First-principles data

Task: estimate the GGA-PBEsol result for Rb (Im-3m) (at 4.5 GPa).
Answer: unit-cell parameter a 4.616 Å, crystal density 2.886 g/cm^3, average nearest-neighbor distance 3.998 Å, minimum first-shell distance around Rb 3.998 Å, longest Rb bond length in the first coordination shell 3.998 Å and volume change -42.93 %
Experimentally, Rb (bcc, Im-3m) at ambient pressure has a = 5.62 Å. Experimentally, Rb (body-centered cubic, Im-3m) at ambient pressure has a density of 1.532 g/cm³.

Q: What does GGA-PBEsol give for Ru₂Al₃ (I4/mmm, tetragonal)?
A: The unit-cell parameter a is 3.075 Å, the lattice constant c is 14.24 Å, the crystal density is 6.983 g/cm^3 and the average nearest-neighbor distance is 2.536 Å.

Task: estimate the r²SCAN result for half-Heusler LiAlSi (pressure: 5 GPa).
Answer: unit-cell parameter a 5.780 Å, crystal density 2.133 g/cm^3, average nearest-neighbor distance 2.503 Å, minimum first-shell distance around Si 2.503 Å, longest Si bond length in the first coordination shell 2.503 Å and volume change -6.453 %
When LiAlSi (MgAgAs type, F-43m) at ambient pressure is measured, a = 5.922 Å.

Q: What does GGA-PBEsol give for antifluorite Li₂Se (-2% biaxial strain parallel to (111))?
A: The unit-cell parameter a is 5.886 Å, the crystal density is 3.026 g/cm^3, the average nearest-neighbor distance is 2.537 Å, the minimum first-shell distance around Li is 2.537 Å, the longest Li bond length in the first coordination shell is 2.583 Å and the ε⊥ (normal to the (111) plane) is 0.913 %.
As measured, unstrained Li2Se (Fm-3m) has a density of 2.91 g/cm³. As measured, unstrained Li2Se (antifluorite, Fm-3m) has a = 6.017 Å.

Task: estimate the GGA-PBEsol result for Sc2InN3 (Immm).
Answer: unit-cell parameter a 3.215 Å, unit-cell parameter b 4.531 Å, lattice constant c 9.563 Å, crystal density 5.883 g/cm^3 and average nearest-neighbor distance 2.221 Å

Q: What does GGA-PBEsol give for D022 TiAl₃ (pressure: 9 GPa)?
A: The unit-cell parameter a is 3.729 Å, the lattice constant c is 8.350 Å, the crystal density is 3.685 g/cm^3, the average nearest-neighbor distance is 2.637 Å, the minimum first-shell distance around Al is 2.637 Å and the longest Al bond length in the first coordination shell is 2.799 Å.
As measured, TiAl3 (D0_22, I4/mmm) at ambient pressure has a = 3.844, c = 8.596 Å. As measured, TiAl3 (I4/mmm) at ambient pressure has a density of 3.4 g/cm³.

Q: What does GGA-PBEsol give for BeHfSi (P63/mmc)?
A: The unit-cell parameter a is 3.688 Å, the lattice constant c is 7.032 Å, the crystal density is 8.645 g/cm^3 and the average nearest-neighbor distance is 2.340 Å.

Q: What does GGA-PBEsol give for hexagonal Pd₂Si?
A: The unit-cell parameter a is 6.483 Å, the lattice constant c is 3.432 Å, the crystal density is 9.607 g/cm^3 and the average nearest-neighbor distance is 2.460 Å.
Experiment gives it a = 6.496 Å (Fe2P type (C22), Pd-rich limit) and a density of 9.589 g/cm³ (Fe2P type, X-ray density).

Task: estimate the GGA-PBEsol result for LiScS₂ (R3̄m, rhombohedral).
Answer: unit-cell parameter a 3.648 Å, lattice constant c 17.98 Å, crystal density 2.789 g/cm^3 and average nearest-neighbor distance 2.571 Å
Experimentally, it has a = 3.687, c = 18.318 Å (α-NaFeO2 type).

Task: estimate the GGA-PBEsol result for hexagonal Na₃Sb (P6₃/mmc, hexagonal).
Answer: unit-cell parameter a 5.319 Å, lattice constant c 9.460 Å, crystal density 2.733 g/cm^3, average nearest-neighbor distance 3.108 Å and mean nearest-neighbour (NN) distance of sodium for a coordination number of 9 3.366 Å
When it is measured, a = 5.36, c = 9.5 Å (α, hexagonal) and the density is 2.67 g/cm³ (hexagonal, calculated from crystal structure).

Task: estimate the GGA-PBEsol result for rock-salt ScSb (Fm3̄m, cubic).
Answer: unit-cell parameter a 5.803 Å, crystal density 5.667 g/cm^3 and average nearest-neighbor distance 2.901 Å
In experiments on it, a = 5.859 Å (NaCl type).

Q: What does GGA-PBEsol give for half-Heusler ScNiSb (F-43m) (at 7.5 GPa)?
A: The unit-cell parameter a is 5.921 Å, the crystal density is 7.211 g/cm^3, the average nearest-neighbor distance is 2.564 Å, the minimum first-shell distance around Ni is 2.564 Å, the longest Ni bond length in the first coordination shell is 2.564 Å and the volume change is -5.582 %.
As measured, ScNiSb (F-43m) at ambient pressure has a = 6.07 Å (X-ray diffraction).

Task: estimate the GGA-PBEsol result for InAl₂PAs₂ (P3m1, trigonal) (uniaxial [11̄00] strain of -0.75%).
Answer: unit-cell parameter a 4.038 Å, lattice constant c 9.983 Å, crystal density 4.098 g/cm^3, average nearest-neighbor distance 2.442 Å, minimum first-shell distance around P 2.375 Å and longest P bond length in the first coordination shell 2.443 Å

Q: What does GGA-PBEsol give for lithium niobite (LiNbO₂)?
A: The unit-cell parameter a is 2.891 Å, the lattice constant c is 10.39 Å, the crystal density is 5.821 g/cm^3, the average nearest-neighbor distance is 2.110 Å, the minimum first-shell distance around Nb is 2.125 Å and the longest Nb bond length in the first coordination shell is 2.125 Å.
In the lab, LiNbO2 (P63/mmc) shows a = 2.921, c = 10.459 Å (diffraction).

Task: estimate the GGA-PBEsol result for Os (P63/mmc).
Answer: unit-cell parameter a 2.727 Å, lattice constant c 4.309 Å, crystal density 22.76 g/cm^3, average nearest-neighbor distance 2.668 Å, minimum first-shell distance around Os 2.668 Å and longest Os bond length in the first coordination shell 2.727 Å
In experiments on it, a = 2.735, c = 4.319 Å (hcp, 293 K) and the density is 22.48 g/cm³ (hcp, 293 K).

Task: estimate the GGA-PBEsol result for α-B (R-3m) (at 5 GPa).
Answer: unit-cell parameter a 4.836 Å, lattice constant c 12.41 Å, crystal density 2.571 g/cm^3, average nearest-neighbor distance 1.710 Å, minimum first-shell distance around B 1.654 Å and longest B bond length in the first coordination shell 1.963 Å
Experiment gives B (R-3m) at ambient pressure a = 4.907, c = 12.566 Å (X-ray diffraction). Experiment gives B (rhombohedral, R-3m) at ambient pressure a density of 2.3 g/cm³ (293 K).

Task: estimate the GGA-PBEsol result for C54 TiSi₂ (uniaxial [010] strain of -1.5%).
Answer: unit-cell parameter a 4.768 Å, unit-cell parameter b 8.059 Å, lattice constant c 8.501 Å, crystal density 4.231 g/cm^3, average nearest-neighbor distance 2.522 Å and minimum first-shell distance around Ti 2.534 Å
Measurements on TiSi2 (Fddd) find a = 4.8, b = 8.27, c = 8.55 Å (quoted from Rosenkranz and Frommeyer, on the paper's own axes). Measurements on unstrained TiSi2 (Fddd) find a density of 4.1 g/cm³.

Task: estimate the GGA-PBEsol result for AlB2-type LuB₂.
Answer: unit-cell parameter a 3.212 Å, lattice constant c 3.647 Å, crystal density 10.02 g/cm^3 and average nearest-neighbor distance 2.103 Å
Experimentally, it has a = 3.246, c = 3.704 Å (hexagonal) and a density of 9.76 g/cm³ (AlB2 type, calculated from lattice constants).

Task: estimate the GGA-PBEsol result for hexagonal TaB₂.
Answer: unit-cell parameter a 3.087 Å, lattice constant c 3.291 Å, crystal density 12.39 g/cm^3, average nearest-neighbor distance 1.997 Å and mean nearest-neighbour (NN) distance of tantalum for a coordination number of 12 2.426 Å
As measured, it has a = 3.098, c = 3.227 Å and a density of 12.6 g/cm³ (AlB2 type, X-ray density).

Q: What does GGA-PBEsol give for LaNi2Si2 (I4/mmm)?
A: The unit-cell parameter a is 4.072 Å, the lattice constant c is 9.572 Å, the crystal density is 6.539 g/cm^3 and the average nearest-neighbor distance is 2.487 Å.
Measurements on it find a = 4.112, c = 9.712 Å (polycrystal, Guinier powder X-ray diffraction).

Q: What does GGA-PBEsol give for B1 KBr (pressure: 1.5 GPa)?
A: The unit-cell parameter a is 6.385 Å, the crystal density is 3.037 g/cm^3, the average nearest-neighbor distance is 3.192 Å, the minimum first-shell distance around K is 3.192 Å, the longest K bond length in the first coordination shell is 3.192 Å and the volume change is -7.623 %.
When KBr (NaCl type, Fm-3m) at ambient pressure is measured, a = 6.6 Å (298 K). When KBr (cubic, Fm-3m) at ambient pressure is measured, the density is 2.75 g/cm³ (specific gravity).

Q: What does GGA-PBEsol give for rock-salt MgO (pressure: 9 GPa)?
A: The unit-cell parameter a is 4.145 Å, the crystal density is 3.760 g/cm^3, the average nearest-neighbor distance is 2.072 Å, the minimum first-shell distance around Mg is 2.072 Å, the longest Mg bond length in the first coordination shell is 2.072 Å and the volume change is -5.011 %.
Experiment gives MgO (fcc, Fm-3m) at ambient pressure a = 4.2 Å. Experiment gives MgO (periclase, Fm-3m) at ambient pressure a density of 3.6 g/cm³ (specific gravity).

Q: What does GGA-PBEsol give for cubic CdSe (F4̄3m, cubic) (pressure: 1.5 GPa)?
A: The unit-cell parameter a is 6.036 Å, the crystal density is 5.780 g/cm^3, the average nearest-neighbor distance is 2.614 Å, the minimum first-shell distance around Se is 2.614 Å, the longest Se bond length in the first coordination shell is 2.614 Å and the volume change is -2.635 %.
Experiment gives CdSe (zincblende, F-43m) at ambient pressure a = 6.06 Å (300 K) and a density of 5.74 g/cm³ (300 K).

Task: estimate the GGA-PBEsol result for BeZnSeTe (R3m) (-3% biaxial strain in the (0001) plane).
Answer: unit-cell parameter a 3.856 Å, lattice constant c 19.74 Å, crystal density 5.505 g/cm^3, average nearest-neighbor distance 2.299 Å, minimum first-shell distance around Se 2.203 Å and longest Se bond length in the first coordination shell 2.405 Å